DFT results

MACE-MPA-0 (machine-learned potential) predicts that Zr2Al3Ge (Pmm2) has a minimum optical phonon frequency ω_min at the Γ point (imaginary modes negative) of 98.13 cm^-1.
WC gives MgTiPtCu (F-43m, cubic) a mean density of states in a window of roughly ±0.2 eV centred on E_F of 0.809 states/eV per atom and an average v_F of 3.102 10⁵ m/s.
DFT (PBEsol) gives NaCl-type YS an a of 5.458 angstrom, a mass density of 4.942 g/cm3, a mean nearest-neighbour (NN) spacing of 2.729 angstrom and an average distance from Y to its 6 nearest neighbors of 2.729 angstrom. Measurements on it find a = 5.466 Å and a density of 4.95 g/cm³ (cubic, theoretical density).
PET-MAD-S 1.6 (machine-learned potential) gives In6AlN7 (I-4m2, tetragonal) a C44 of 89.70 GPa, a Hill-averaged Poisson ratio of 0.316, a Vickers hardness (empirical model) of 9.307 GPa, a v_L (polycrystal) of 5.913 km/s, an isotropic aggregate V_S of 3.067 km/s and a θ_D from elastic constants of 416.9 K.
DFT (PBEsol) predicts that PbSiGe2 (C2/m, monoclinic) (+1% [010] uniaxial strain) has a mean density of states in a window of roughly ±0.2 eV centred on E_F of 0.082 states/eV per atom, a total energy per atom referenced to zero strain of 0.594 meV/atom and a uniaxial stress (tension positive) of 0.765 GPa.
r2SCAN meta-GGA gives Ta2AsP (Pmc21, orthorhombic) a λ_e-ph of 0.458 and an electron mean free path at 300 K of 4.902 nm.
HSE12 predicts that Mg4Cu2SnGe (P-6m2, hexagonal) has a computed E_gap of 0.00 eV.
vdW-DF gives MgYSn2 (P4/mmm, tetragonal) a cell volume per atom of 26.3 Å3/atom.
HSE06 hybrid DFT predicts that Nb3V2 (Fmmm, orthorhombic) (remark: doubtful: it relaxed to a cell whose proportions differ from the given one's by over 8%) has a cell volume per atom of 16.0 Å3/atom.
DFT (PBEsol) predicts that Ba2RuH6 (Fm-3m, cubic) (remark: without LO-TO splitting) has a maximum zone-center phonon frequency (no LO-TO splitting) of 1733 cm^-1.
sX-LDA gives InAl7N5AsP2 (Pm) (+2% uniaxial strain along [010]) a computed direct band gap of 0.188 eV.
r2SCAN meta-GGA gives Ga6N2P3As (P3m1, trigonal) a ΔE_f of -0.28 eV/atom.
DFT (PBEsol) gives LaGaGe (P6/mmm, hexagonal) (remark: without LO-TO splitting) a maximum zone-center phonon frequency (no LO-TO splitting) of 242 cm^-1.
r2SCAN meta-GGA predicts that Mg2ScWS6 (R3, rhombohedral) has a mean density of states in a window of roughly ±0.4 eV centred on E_F of 0.413 states/eV per atom and a maximum zone-centre phonon frequency ω_max of the modelled cell of 415.0 cm^-1.
MACE-MPA-0+D3(BJ) (machine-learned potential) predicts that CaMgVI6 (P312, trigonal) (under biaxial strain of +2% in the (0001) plane) has a cell volume per atom of 36.9 Å3/atom.
HSE06 hybrid DFT gives Zr2MgIn (Cmmm) (remark: doubtful: it includes the strain energy of another functional's geometry) a ΔE_f of -0.19 eV/atom.
r2SCAN meta-GGA gives ScAu (P4/nmm) an a of 3.720 angstrom, a unit cell dimension c of 5.909 angstrom, a mass density of 9.825 g/cm3, a mean nearest-neighbour (NN) spacing of 2.793 angstrom and an average distance from Sc to its 14 nearest neighbors of 3.247 angstrom.
OFR2 predicts that Sc2SiGe (Amm2, orthorhombic) has a computed E_gap of 0.00 eV.
DFT (PBEsol) gives YIr (P63/mmc, hexagonal) (keeping the LaIr lattice) (remark: doubtful) a mean density of states in a window of roughly ±0.2 eV centred on E_F of 0.957 states/eV per atom.
MS2 predicts that YCuGa5 (P4/mmm) has a ΔE_f of -0.37 eV/atom.
SevenNet-0+D3(BJ) (machine-learned potential) gives Cd5Se3Te2 (Imm2) a cell volume per atom of 31.0 Å3/atom.
HISS predicts that Ba2Cu3Se5 (Cmmm) has a computed E_gap of 0.00 eV.
r²SCAN+SOC gives CsKNaAu3Bi2 (R3m, rhombohedral) (remark: doubtful: the gap is so narrow that the bands may be inverted) a hole effective mass (harmonic mean over directions) of 0.085 mₑ.
PET-OMAD-S+D3(BJ) (machine-learned potential) gives GaBAs2 (P3m1) (+1.2% biaxial strain in the (0001) plane) a cell volume per atom of 17.8 Å3/atom.
PET-OMat-S (machine-learned potential) gives L12 NbRu3 (under biaxial strain of -0.8% in the (111) plane) a cell volume per atom of 14.7 Å3/atom.
r2SCAN meta-GGA gives Pb4SSeTe2 (Pmm2, orthorhombic) an a of 4.441 angstrom, a cell length b of 6.348 angstrom, a unit cell dimension c of 8.940 angstrom, a mass density of 7.873 g/cm3 and a mean nearest-neighbour (NN) spacing of 3.068 angstrom.
N12 predicts that CrHfAs2 (P-3m1, trigonal) has a cell volume per atom of 16.8 Å3/atom.
r2SCAN meta-GGA gives Ti2NbAu (P4/mmm, tetragonal) a ΔE_f of -0.28 eV/atom.
DFT-LDA predicts that InSn2Te3 (P-3m1) has a cell volume per atom of 30.0 Å3/atom.
DFT (PBEsol) gives MgCdZn3S5 (R3m) a CBM effective mass of 0.17 mₑ.
PET-OMat-S (machine-learned potential) predicts that ScTiInAl (I4/mmm, tetragonal) (remark: without LO-TO splitting) has a maximum zone-center phonon frequency (no LO-TO splitting) of 290 cm^-1.
PBEsol+DMFT predicts that Co2GaAl (Fm-3m) has a largest local d moment surviving at long times in the paramagnet of 0.179 μB, a largest instantaneous d-shell magnetic moment of 1.342 μB and a mass enhancement m*/m of 1.431.